Simulation summary

crystal & space group & system & functional & remark & result & measured \\
\hline
AlCoIr2 & - & (11-20) film, ~8 Å thick, outermost Al replaced by Ag & DFT (PBEsol) & - & calculated band gap 0.00 eV & - \\
Nb6PtW(100) & I4/mmm, tetragonal & 11.4 Å thick film & HSE06 hybrid DFT & - & calculated band gap 0.00 eV & - \\
Pd3V & Pm-3m, cubic & - & optB86b-vdW & - & density of states within about 0.2 eV of the Fermi level 1.211 states/eV per atom; mean Fermi velocity 2.108 10⁵ m/s; spin polarisation near the Fermi level 88.17 %; largest spin moment on one atom 1.332 μB & - \\
Cu2ZnZr(110) & Fm-3m, cubic & 10.8 Å thick film & DFT (PBEsol) & - & density of states within about 0.2 eV of the Fermi level 0.471 states/eV per atom & - \\
ordered PbS0.25Te0.625Se0.125 & P2/m, monoclinic & - & PET-OMAD-S (machine-learned potential) & - & shear modulus (Hill average) 20.67 GPa; Young's modulus (Hill average) 53.63 GPa; highest zone-centre vibration of the computed cell 179.9 cm⁻¹; energy of mixing from Pb4SSe3 and Pb4STe3 in the R-3m structure 2.695 meV/atom; Poisson's ratio (Hill average) 0.297; longitudinal speed of sound in a polycrystal 2.950 km/s & - \\
PdAl3 & Pnma & neutral Al vacancy (site 2 of 2), 32-atom cell, Pd-rich & optB88-vdW & doubtful: it includes the strain energy of another functional's geometry & formation energy 0.40 eV & - \\
La2PtSi2 & C2/m, monoclinic & neutral interstitial H atom, 30-site supercell, all Δμ = 0 relative to the elemental phases & rVV10 & doubtful: it includes the strain energy of another functional's geometry & formation energy -0.69 eV & - \\
As6BGaIn4 & P1, triclinic & - & sX-LDA & - & calculated gap between filled and empty levels 0.037 eV & - \\
AuPO4 & C2/c & - & N12 & doubtful: it relaxed to a cell whose proportions differ from the given one's by over 8% & hole mass (harmonic mean over directions) 2.219 m_e; shear modulus (Hill average) 16.34 GPa; Young's modulus (Hill average) 41.14 GPa; Poisson's ratio (Hill average) 0.259; longitudinal speed of sound in a polycrystal 3.045 km/s; transverse speed of sound in a polycrystal 1.737 km/s & - \\
Ba2HfS2Se2 & I4/mmm, tetragonal & - & r2SCAN+rVV10 & - & volume 28.5 Å³/atom & - \\
Bi2Sb2S3 & R-3m & neutral S vacancy (6-fold site), 28-atom cell, from the pure elements & r2SCAN+D3(BJ) & - & formation energy 2.45 eV & - \\
NbTe8V3 & R-3m, rhombohedral & - & r2SCAN+rVV10 & - & magnetic moment 0.36 μB/atom & - \\
Al3Rh2Ti(110) & P4/mmm, tetragonal & 4.2 Å thick film & PET-OMAD-S (machine-learned potential) & - & surface energy 1.90 J/m2 & - \\
TaW3MoN5 & P3m1 & neutral W-on-Mo antisite, 40-atom cell & DFT (PBEsol) & - & density of states within about 0.4 eV of the Fermi level 0.443 states/eV per atom & - \\
Pd5Sn7 & I4mm, tetragonal & neutral interstitial O atom, 36-atom simulation cell, Sn-rich chemical potentials & r2SCAN meta-GGA & - & formation energy -1.48 eV & - \\
CaIn2Pd4Sn & R-3m, rhombohedral & neutral In on the Pd site (14-fold site), 32-site supercell, all Δμ = 0 relative to the elemental phases & DFT (PBEsol) & doubtful & formation energy 1.79 eV & - \\
Cs2F4O2Te(010) & C2/m, monoclinic & 9.4 Å thick film & r2SCAN+D4 & - & ionization potential 6.34 eV & - \\
Li4Sr3Ge2N6 & C2/m & neutral N vacancy (4-fold site), 45-atom cell & HSE06 hybrid DFT & - & calculated widest gap near the Fermi level 2.019 eV; calculated gap between filled and empty levels 0.821 eV; net spin moment of the cell 1 μB & - \\
hexagonal InO3Y & P63cm, hexagonal & As on the In site, 1 of 6 replaced & RS-DDH & - & calculated widest gap near the Fermi level 3.265 eV; calculated gap between filled and empty levels 3.265 eV & undoped InO3Y (P63cm): band gap 3.8 eV (powder, diffuse reflectance edge) \\
Ca3MnNiO6 & R-3c, rhombohedral & neutral O interstitial, 44-site supercell & EV93 & not the ground state & calculated widest gap near the Fermi level 0.976 eV; calculated gap between filled and empty levels 0.976 eV & - \\
ordered Li3AcAs1.5P0.5 & Cm, monoclinic & - & PET-OMat-S (machine-learned potential) & - & shear modulus (Hill average) 35.83 GPa; Young's modulus (Hill average) 86.33 GPa; highest zone-centre vibration of the computed cell 399.2 cm⁻¹; energy of mixing from Li3AcP2 and Li3AcAs2 in the P-3m1 structure 2.337 meV/atom; Poisson's ratio (Hill average) 0.205; longitudinal speed of sound in a polycrystal 4.330 km/s & - \\
Y5PtTe4 & I4/mmm & (110) surface, 8.9 Å film & HSE06 hybrid DFT & - & work function 3.06 eV & - \\
Mg4ZnCdO6 & Pm & - & HSE06 hybrid DFT & doubtful & hole mass (harmonic mean over directions) 1.202 m_e & - \\
Pt & - & substitutional Si dopant, 1 of 27 replaced & DFT (PBEsol) & - & density of states within about 0.4 eV of the Fermi level 1.315 states/eV per atom & - \\